Experiment gives ZrSiS (P4/nmm) a = 3.544, c = 8.055 Å (tetragonal layered, powder XRD).
Task: estimate the DFT (r2SCAN) result for ZrSiS [P4/nmm].
Answer: lattice constant a 3.553 Å and lattice constant c 8.129 Å

In experiments on PbS (Fm-3m), a = 5.935 Å (rock salt, 300 K).
Q: What does DFT-PBEsol give for galena (PbS) [Fm-3m]?
A: The lattice constant a is 5.900 Å.

Q: What does PBE0 give for KBaB5O9 [P21/c]?
A: The lattice constant a is 6.690 Å, the lattice constant b is 14.586 Å, the lattice constant c is 8.584 Å and the cell angle β is 104.54 degrees.

Task: estimate the MS2 result for CsTi3Bi5 [P6/mmm].
Answer: lattice constant a 5.757 Å and lattice constant c 9.623 Å

Measurements on ScCo2 (Fd-3m) find a = 6.89 Å (diffraction).
Q: What does DFT (r2SCAN) give for cubic Laves phase ScCo$_{2}$?
A: The lattice constant a is 6.889 Å.

Experimentally, ZnAs (Pbca) has a = 5.661, b = 7.277, c = 7.56 Å (100 K, diffraction, on the paper's own axes).
Q: What does optB86b-vdW give for zinc monoarsenide (ZnAs) [Pbca, no. 61]?
A: The lattice constant a is 5.705 Å, the lattice constant b is 7.260 Å and the lattice constant c is 7.558 Å.

In experiments on Fe3Al2Si4 (Cmcm), a = 3.669, b = 12.385, c = 10.147 Å (293 K, diffraction, on the paper's own axes).
Task: estimate the HSEsol result for Fe$_{3}$Al$_{2}$Si$_{4}$ [Cmcm, no. 63].
Answer: lattice constant a 3.571 Å, lattice constant b 12.021 Å and lattice constant c 9.890 Å

As measured, Ca3Ga3TaSi2O14 (P321) has a = 8.108, c = 4.985 Å (single crystal, 293 K, single-crystal X-ray diffraction).
Task: estimate the DFT (r2SCAN) result for Ca3Ga3TaSi2O14 [P321].
Answer: lattice constant a 8.105 Å and lattice constant c 4.978 Å

In experiments on V6O13 (C2/m), a = 11.922, b = 3.68, c = 10.138 Å (on the paper's own axes).
Q: What does RPBE give for hexavanadium tridecaoxide (V$_{6}$O$_{13}$) [C2/m, no. 12] (remark: it relaxed far from the starting structure)?
A: The lattice constant a is 11.862 Å, the lattice constant b is 3.654 Å, the lattice constant c is 12.608 Å and the cell angle β is 99.21 degrees.

Task: estimate the r2SCAN+D3 result for beryllonite (sodium beryllium phosphate) [P2$_{1}$/c, no. 14].
Answer: lattice constant a 8.074 Å, lattice constant b 7.733 Å, lattice constant c 16.235 Å and cell angle β 119.78 degrees

When Ce3Pd3Bi4 (I-43d) is measured, a = 10.052 Å (X-ray diffraction).
Task: estimate the optB86b-vdW result for Ce$_{3}$Pd$_{3}$Bi$_{4}$ [I-43d, no. 220].
Answer: lattice constant a 9.976 Å

In experiments on Pb3O4 (P42/mbc), a = 8.815, c = 6.565 Å (minium, 298 K, X-ray diffraction).
Q: What does DFT-PBE give for red lead (Pb$_{3}$O$_{4}$)?
A: The lattice constant a is 9.040 Å and the lattice constant c is 6.775 Å.

In experiments on NaClO3 (P213), a = 6.55 Å (NaClO3 type).
Task: estimate the DFT (r2SCAN) result for NaClO3 [P213].
Answer: lattice constant a 6.526 Å

Measurements on MnNb2O6 (Pbcn) find a = 14.424, b = 5.761, c = 5.084 Å (diffraction, on the paper's own axes).
Task: estimate the DFT (LDA) result for manganocolumbite (manganese niobate).
Answer: lattice constant a 14.052 Å, lattice constant b 5.628 Å and lattice constant c 5.002 Å

Measurements on SbAs (R3m) find a = 4.066, c = 10.889 Å (single crystal, 295 K, single-crystal X-ray diffraction).
Q: What does r2SCAN+D4 give for antimony arsenide (SbAs) [R3m, no. 160]?
A: The lattice constant a is 4.053 Å and the lattice constant c is 10.937 Å.

Measurements on YbTe (Fm-3m) find a = 6.366 Å (diffraction).
Q: What does r2SCANh give for YbTe [Fm-3m]?
A: The lattice constant a is 6.335 Å.

When La3LuSe6 (Pnnm) is measured, a = 14.62, b = 17.574, c = 4.154 Å (193 K, diffraction, on the paper's own axes).
Task: estimate the r2SCAN+D4 result for La$_{3}$LuSe$_{6}$ [Pnnm, no. 58].
Answer: lattice constant a 14.710 Å, lattice constant b 17.695 Å and lattice constant c 4.172 Å

When RhGe (Pnma) is measured, a = 5.704, b = 3.215, c = 6.504 Å (orthorhombic MnP-type, Pnma setting, single crystal X-ray diffraction, on the paper's own axes).
Q: What does DFT (LDA) give for orthorhombic rhodium germanide?
A: The lattice constant a is 5.607 Å, the lattice constant b is 3.261 Å and the lattice constant c is 6.360 Å.

As measured, Fe2As (P4/nmm) has a = 3.63, c = 5.98 Å (C38).
Task: estimate the vdW-DF-cx result for diiron arsenide (Fe$_{2}$As) [P4/nmm, no. 129].
Answer: lattice constant a 3.564 Å and lattice constant c 5.798 Å

Experimentally, SnNb2O6 (C2/c) has a = 17.12 Å (film, 20 nm, X-ray diffraction, on the paper's own axes).
Task: estimate the r2SCAN+D3 result for foordite (tin niobate).
Answer: lattice constant a 17.093 Å, lattice constant b 4.878 Å, lattice constant c 5.558 Å and cell angle β 91.14 degrees

In experiments on Ag8SnSe6 (Pmn21), a = 11.07 Å (β', 298 K, on the paper's own axes).
Task: estimate the MS2 result for Ag$_{8}$SnSe$_{6}$ [Pmn2$_{1}$, no. 31] (remark: it relaxed far from the starting structure).
Answer: lattice constant a 8.021 Å, lattice constant b 7.735 Å and lattice constant c 10.912 Å

In the lab, Fe7C3 (Pnma) shows a = 4.537, b = 6.892, c = 11.913 Å (diffraction, on the paper's own axes).
Q: What does MS2 give for Fe7C3 [Pnma]?
A: The lattice constant a is 4.490 Å, the lattice constant b is 6.817 Å and the lattice constant c is 11.685 Å.

As measured, FeB (Pnma) has a = 5.501, b = 2.948, c = 4.06 Å (powder X-ray diffraction, on the paper's own axes).
Task: estimate the rev-vdW-DF2 result for beta-iron monoboride [Pnma, no. 62].
Answer: lattice constant a 5.388 Å, lattice constant b 2.938 Å and lattice constant c 3.976 Å

Experiment gives GdAs (Fm-3m) a = 5.854 Å.
Q: What does DFT (LDA) give for GdAs [Fm-3m]?
A: The lattice constant a is 5.745 Å.